cubic KMnF3: theory against experiment

### Debye temperature
| source | value | notes |
|---|---|---|
| PET-OMat-S (machine-learned potential) | 394 K | calculated |
| r2SCAN | 412 K | calculated |
| SevenNet-0 (machine-learned potential) | 381.6 K | calculated |
| PBEsol | 390.6 K | calculated |
| PBE | 381.4 K | calculated |
| PET-OMat-S+D3(BJ) (machine-learned potential) | 401.7 K | calculated |
| r²SCAN+U | 413 K | calculated |
| measured | 408.7 K | perovskite, single crystal, 298 K, from elastic constants, from Hill average velocities, ultrasonic pulse |
| measured | 418 K | 295 K, from elastic constants |

### Shear modulus
| source | value | notes |
|---|---|---|
| PBE | 26.5 GPa | calculated |
| r²SCAN+rVV10 | 31.8 GPa | calculated |
| HSE06 | 30.5 GPa | calculated |
| LDA | 30.8 GPa | calculated |
| rev-vdW-DF2 | 29 GPa | calculated |
| r²SCAN+U | 31.5 GPa | calculated |
| SCAN | 30.2 GPa | calculated |
| r2SCAN | 31.45 GPa | calculated |
| RPBE | 23.8 GPa | calculated |
| PBE0 | 30.4 GPa | calculated |
| B3LYP | 29.2 GPa | calculated |
| MS2 | 29.6 GPa | calculated |
| revTPSS | 28.7 GPa | calculated |
| PBEsol | 28.25 GPa | calculated |
| measured | 30.96 GPa | perovskite, single crystal, 298 K, Hill average of single-crystal constants, ultrasonic pulse |

### Static dielectric constant
| source | value | notes |
|---|---|---|
| r²SCAN+U and HSE06 | 12 | calculated |
| measured | 9.02 | cubic, 300 K, infrared reflection |
| measured | 9.49 | infrared reflection |

### Bulk modulus
| source | value | notes |
|---|---|---|
| PBE | 60.86 GPa | calculated |
| LAK | 72.7 GPa | calculated |
| PBE0 | 66.4 GPa | calculated |
| PBE+D3 | 61.8 GPa | calculated |
| optB88-vdW | 68.1 GPa | calculated |
| optB86b-vdW | 65 GPa | calculated |
| HSE06 | 66.4 GPa | calculated |
| B3LYP | 64.5 GPa | calculated |
| PBEsol | 69.4 GPa | calculated |
| SCAN | 72.9 GPa | calculated |
| r2SCAN | 69.9 GPa | calculated |
| LDA | 83 GPa | calculated |
| PET-OMat-S (machine-learned potential) | 60.51 GPa | calculated |
| r²SCAN+D4 | 70.6 GPa | calculated |
| measured | 64.89 GPa | perovskite, single crystal, 298 K, adiabatic, ultrasonic pulse |
| measured | 64 GPa | cubic perovskite, 298 K, Murnaghan equation of state fit, X-ray diffraction under pressure |
| measured | 64.9 GPa | adiabatic |
| measured | 63.22 GPa | perovskite, single crystal, 298 K, isothermal, ultrasonic pulse |

### C12
| source | value | notes |
|---|---|---|
| r²SCAN+D4 | 41.8 GPa | calculated |
| LDA | 52.2 GPa | calculated |
| vdW-DF2 | 39.6 GPa | calculated |
| AM05 | 41.1 GPa | calculated |
| r²SCANh | 42.5 GPa | calculated |
| HSE06 | 40 GPa | calculated |
| PBE | 38.58 GPa | calculated |
| PBE0 | 39.9 GPa | calculated |
| PBEsol | 44.03 GPa | calculated |
| rVV10 | 43.7 GPa | calculated |
| r²SCAN0 | 42 GPa | calculated |
| r²SCAN+D3 | 42 GPa | calculated |
| optB86b-vdW | 40.4 GPa | calculated |
| r2SCAN | 41.3 GPa | calculated |
| measured | 40.5 GPa | perovskite, single crystal, 298 K, Brillouin light scattering |
| measured | 39.7 GPa | perovskite, 293 K, sound velocity |

### Volume
| source | value | notes |
|---|---|---|
| PBE | 15.22 Å³/atom | calculated |
| B3LYP | 15.17 Å³/atom | calculated |
| PBEsol | 14.44 Å³/atom | calculated |
| LAK | 14.73 Å³/atom | calculated |
| HSE06 | 14.91 Å³/atom | calculated |
| r²SCAN+D3 | 14.54 Å³/atom | calculated |
| MS2 | 14.73 Å³/atom | calculated |
| r2SCAN | 14.65 Å³/atom | calculated |
| revPBE+D3 | 15.51 Å³/atom | calculated |
| PET-OMat-S (machine-learned potential) | 15.49 Å³/atom | calculated |
| LDA | 13.56 Å³/atom | calculated |
| optB86b-vdW | 14.83 Å³/atom | calculated |
| PBE0 | 14.9 Å³/atom | calculated |
| vdW-DF2 | 15.61 Å³/atom | calculated |
| measured | 14.66 Å³/atom | 190 K, diffraction |

### Néel temperature
| source | value | notes |
|---|---|---|
| r²SCAN+U fit to orders, Monte Carlo | 88 K | calculated |
| r²SCAN+U | 87 K | calculated |
| measured | 86 K | Mossbauer spectroscopy |
| measured | 88.06 K | neutron scattering |
| measured | 88.3 K | single crystal, magnetic torsion |
| measured | 88 K | approximate value |

### Lattice constant a
| source | value | notes |
|---|---|---|
| HSE06 | 4.209 Å | calculated |
| PBE0 | 4.208 Å | calculated |
| revPBE+D3 | 4.265 Å | calculated |
| r2SCAN | 4.184 Å | calculated |
| AM05 | 4.193 Å | calculated |
| LDA | 4.078 Å | calculated |
| PBE+D3 | 4.225 Å | calculated |
| vdW-DF2 | 4.274 Å | calculated |
| BEEF-vdW | 4.3 Å | calculated |
| PBE | 4.234 Å | calculated |
| optB86b-vdW | 4.201 Å | calculated |
| rev-vdW-DF2 | 4.193 Å | calculated |
| rVV10 | 4.205 Å | calculated |
| PBEsol | 4.164 Å | calculated |
| measured | 4.19 Å | perovskite, cubic or pseudocubic perovskite cell |
| measured | 4.186 Å | - |
| measured | 4.191 Å | cubic perovskite, 298 K |
| measured | 4.185 Å | 235 K, high-resolution time-of-flight neutron powder diffraction |

### C11
| source | value | notes |
|---|---|---|
| r²SCAN+U | 128 GPa | calculated |
| PBE0 | 119 GPa | calculated |
| HSE06 | 119 GPa | calculated |
| rev-vdW-DF2 | 117 GPa | calculated |
| PBE+U | 105 GPa | calculated |
| PBEsol | 120 GPa | calculated |
| r²SCAN+rVV10 | 133 GPa | calculated |
| LDA | 145 GPa | calculated |
| r2SCAN | 126 GPa | calculated |
| PET-OMat-S+D3(BJ) (machine-learned potential) | 119.8 GPa | calculated |
| vdW-DF2 | 104 GPa | calculated |
| AM05 | 110 GPa | calculated |
| r²SCAN+D3 | 130 GPa | calculated |
| PBE | 99.9 GPa | calculated |
| measured | 115.3 GPa | perovskite, 293 K, sound velocity |
| measured | 114.6 GPa | cubic, single crystal, Brillouin scattering |

### Density
| source | value | notes |
|---|---|---|
| r²SCAN+rVV10 | 3.47 g/cm³ | calculated |
| r2SCAN | 3.42 g/cm³ | calculated |
| HSE06 | 3.36 g/cm³ | calculated |
| r²SCAN+U | 3.39 g/cm³ | calculated |
| PBE | 3.3 g/cm³ | calculated |
| PBEsol | 3.474 g/cm³ | calculated |
| measured | 3.409 g/cm³ | perovskite, single crystal, 298 K, X-ray density |
| measured | 3.395 g/cm³ | perovskite, pycnometry |